First-principles data

When Zr2MnRh (Cmmm) is calculated with MACE-MPA-0 (machine-learned potential), the shear modulus (Hill average) is 53.12 GPa, the Young's modulus (Hill average) is 140.2 GPa, the Poisson's ratio (Hill average) is 0.320, the longitudinal speed of sound in a polycrystal is 4.927 km/s, the transverse speed of sound in a polycrystal is 2.535 km/s and the elastic Debye temperature is 328.1 K. When Sc4CuAuAg6 (I4mm) is calculated with PET-OMat-S (machine-learned potential), the shear modulus (Hill average) is 37.29 GPa, the Young's modulus (Hill average) is 98.52 GPa, the elastic constant C11 is 170.1 GPa, the elastic constant C12 is 31.02 GPa, the elastic constant C13 is 66.20 GPa and the elastic constant C33 is 161.2 GPa. We ran PET-OMat-S (machine-learned potential) on Al4Fe2IrRh (P4/mmm) and found that its shear modulus (Hill average) is 103.5 GPa, its Young's modulus (Hill average) is 263.4 GPa, its elastic constant C11 is 336.1 GPa, its elastic constant C12 is 110.4 GPa, its elastic constant C13 is 132.1 GPa and its elastic constant C33 is 315.0 GPa. We ran PET-OMat-S (machine-learned potential) on MnVPt6Ni (Fmm2) and found that its shear modulus (Hill average) is 75.64 GPa, its Young's modulus (Hill average) is 201.0 GPa, its Poisson's ratio (Hill average) is 0.329, its longitudinal speed of sound in a polycrystal is 4.192 km/s, its transverse speed of sound in a polycrystal is 2.117 km/s and its elastic Debye temperature is 289.1 K. When ReOF4 (C2/c) is calculated with r²SCAN+rVV10, the shear modulus (Hill average) is 10.90 GPa, the Young's modulus (Hill average) is 27.58 GPa and the Poisson's ratio (Hill average) is 0.265. When Zr2Ru3PdSi2Ge (Amm2) is calculated with PET-OMat-S (machine-learned potential), the shear modulus (Hill average) is 80.98 GPa, the Young's modulus (Hill average) is 212.2 GPa, the Poisson's ratio (Hill average) is 0.310, the longitudinal speed of sound in a polycrystal is 5.889 km/s, the transverse speed of sound in a polycrystal is 3.089 km/s and the elastic Debye temperature is 411.0 K. We ran r²SCAN on Rb2BaZn2S4 (C2/m) and found that its shear modulus (Hill average) is 14.24 GPa, its Young's modulus (Hill average) is 35.36 GPa, its Poisson's ratio (Hill average) is 0.241, its longitudinal speed of sound in a polycrystal is 3.410 km/s and its transverse speed of sound in a polycrystal is 1.992 km/s. We ran r²SCAN on La6O6SeS2 (P-31m) (on the lattice of Yb6O6SeS2) and found that its shear modulus (Hill average) is 54.95 GPa, its Young's modulus (Hill average) is 154.6 GPa, its elastic constant C11 is 344.4 GPa, its elastic constant C12 is 270.8 GPa and its elastic constant C13 is 225.9 GPa. When ordered PtGe0.5Si0.5 (P4/nmm) is calculated with PET-OMat-S (machine-learned potential), the shear modulus (Hill average) is 45.33 GPa, the Young's modulus (Hill average) is 123.8 GPa, the elastic constant C11 is 167.1 GPa, the elastic constant C12 is 136.0 GPa, the elastic constant C13 is 122.2 GPa and the elastic constant C33 is 325.6 GPa. When LaSi3 (Pm-3m) is calculated with MACE-MPA-0 (machine-learned potential), the shear modulus (Hill average) is 39.34 GPa, the Young's modulus (Hill average) is 101.9 GPa, the elastic constant C11 is 126.1 GPa, the elastic constant C12 is 61.09 GPa, the elastic constant C44 is 44.70 GPa and the highest zone-centre vibration of the computed cell is 226.2 cm⁻¹. When TiO2-II (Pbcn) is calculated with Buckingham (force field), the shear modulus (Hill average) is 108.9 GPa, the Young's modulus (Hill average) is 281.5 GPa, the Poisson's ratio (Hill average) is 0.293, the longitudinal speed of sound in a polycrystal is 9.171 km/s, the transverse speed of sound in a polycrystal is 4.964 km/s and the elastic Debye temperature is 765.4 K. Experiment gives TiO2 (P42/mnm) a longitudinal speed of sound of 9.26 km/s (Voigt-Reuss-Hill average of measured elastic constants). Experiment gives TiO2 (phase not stated) a Young's modulus of 293 GPa. Experiment gives TiO2 (rutile, P42/mnm) a shear modulus of 115 GPa, a Poisson's ratio of 0.27, a transverse speed of sound of 5.137 km/s (single crystal, 298 K, Hill average from single-crystal constants, ultrasonic pulse) and a Debye temperature of 780 K (low-temperature limit). We ran MACE-MPA-0 (machine-learned potential) on Zn5NiSe8 (F-43m) and found that its shear modulus (Hill average) is 14.39 GPa, its Young's modulus (Hill average) is 40.05 GPa, its elastic constant C11 is 76.75 GPa, its elastic constant C12 is 53.51 GPa, its elastic constant C44 is 16.61 GPa and its Poisson's ratio (Hill average) is 0.391. We ran PET-OMat-S (machine-learned potential) on Rh4Fe (R-3m) and found that its shear modulus (Hill average) is 119.8 GPa, its Young's modulus (Hill average) is 292.3 GPa, its elastic constant C11 is 356.6 GPa, its elastic constant C12 is 84.59 GPa, its elastic constant C13 is 75.28 GPa and its elastic constant C33 is 382.8 GPa. When Hg2Mg6S7Se (P3m1) is calculated with MACE-MPA-0 (machine-learned potential), the shear modulus (Hill average) is 16.46 GPa, the Young's modulus (Hill average) is 44.61 GPa, the elastic constant C11 is 75.25 GPa, the elastic constant C12 is 45.23 GPa, the elastic constant C13 is 36.04 GPa and the elastic constant C33 is 77.98 GPa. When MnNiSn (Cmcm) is calculated with PET-OMat-S (machine-learned potential), the shear modulus (Hill average) is 25.70 GPa, the Young's modulus (Hill average) is 71.02 GPa, the highest zone-centre vibration of the computed cell is 248.5 cm⁻¹, the Poisson's ratio (Hill average) is 0.382, the longitudinal speed of sound in a polycrystal is 3.978 km/s and the transverse speed of sound in a polycrystal is 1.740 km/s. We ran PET-OMat-S (machine-learned potential) on LaMn2SiN (Cmcm) and found that its shear modulus (Hill average) is 69.46 GPa, its Young's modulus (Hill average) is 180.7 GPa, its Poisson's ratio (Hill average) is 0.300, its longitudinal speed of sound in a polycrystal is 6.091 km/s, its transverse speed of sound in a polycrystal is 3.253 km/s and its elastic Debye temperature is 441.4 K. We ran PET-OMat-S (machine-learned potential) on Cd2Be3Te5 (I-4m2) and found that its shear modulus (Hill average) is 23.12 GPa, its Young's modulus (Hill average) is 59.59 GPa, its elastic constant C11 is 81.30 GPa, its elastic constant C12 is 19.10 GPa, its elastic constant C13 is 37.18 GPa and its elastic constant C33 is 74.69 GPa. We ran PET-MAD-S 1.6 (machine-learned potential) on CuHfN2 (I41/amd) and found that its shear modulus (Hill average) is 96.86 GPa, its Young's modulus (Hill average) is 250.5 GPa, its elastic constant C11 is 476.9 GPa, its elastic constant C12 is 181.9 GPa, its elastic constant C13 is 140.8 GPa and its elastic constant C33 is 181.6 GPa. When GaCu2Ag (P4/mmm) is calculated with PET-OMat-S (machine-learned potential), the shear modulus (Hill average) is 27.20 GPa, the Young's modulus (Hill average) is 75.29 GPa, the elastic constant C11 is 153.1 GPa, the elastic constant C12 is 65.05 GPa, the elastic constant C13 is 105.8 GPa and the elastic constant C33 is 114.8 GPa. When W2MoNi (Fm-3m) is calculated with EAM (force field), the shear modulus (Hill average) is 113.1 GPa, the Young's modulus (Hill average) is 297.4 GPa, the elastic constant C11 is 400.8 GPa, the elastic constant C12 is 201.0 GPa, the elastic constant C44 is 122.9 GPa and the Poisson's ratio (Hill average) is 0.315. We ran PET-OMat-S (machine-learned potential) on MnIr4CuGa2 (P4/mmm) (remark: not the ground state) and found that its shear modulus (Hill average) is 90.44 GPa, its Young's modulus (Hill average) is 239.7 GPa, its elastic constant C11 is 374.8 GPa, its elastic constant C12 is 119.7 GPa, its elastic constant C13 is 190.4 GPa and its elastic constant C33 is 303.6 GPa. We ran PET-OMat-S (machine-learned potential) on tetragonal BaO2 (I4/mmm) and found that its shear modulus (Hill average) is 33.76 GPa, its Young's modulus (Hill average) is 86.51 GPa, its elastic constant C11 is 123.5 GPa, its elastic constant C12 is 56.09 GPa, its elastic constant C13 is 31.88 GPa and its elastic constant C33 is 111.6 GPa. We ran PET-OMat-S (machine-learned potential) on PbSnTe2 (P4/mmm) and found that its shear modulus (Hill average) is 19.14 GPa, its Young's modulus (Hill average) is 49.09 GPa, its elastic constant C11 is 62.28 GPa, its elastic constant C12 is 42.31 GPa, its elastic constant C13 is 7.64 GPa and its elastic constant C33 is 98.30 GPa. When Sn3PtNi12 (P4/mmm) is calculated with MACE-MPA-0 (machine-learned potential), the shear modulus (Hill average) is 80.65 GPa, the Young's modulus (Hill average) is 210.1 GPa, the elastic constant C11 is 257.7 GPa, the elastic constant C12 is 137.6 GPa, the elastic constant C13 is 142.1 GPa and the elastic constant C33 is 238.0 GPa.